Crystal	Symmetry	System	Method	Calculated band gap [eV]	experiment
K3NaSe4O10	Pm	-	DSH	4.7	-
Ni2Ga2Sn	P-3m1	biaxial ε_∥ = -1.5%, (0001) plane	DFT-LDA	0.0	-
PdAg	Pm-3m	-	sX-LDA	0.0	-
NbSi	Cmcm	using the ZrSi cell parameters	r2SCAN meta-GGA	0.0	-
Zr4V2C3	P31m	using the Nb4V2C3 cell parameters	HISS	0.0	-
TiIrGe	P-6m2	-	HISS+SOC	0.0	TiIrGe (Pnma): band gap 0 eV (a metal, no gap)
RbK5P2	P3m1	-	TASK	2.1	-
ZrSi5N8	R-3m	on the lattice of ZrGe5N8	HSE06 hybrid DFT	2.2	-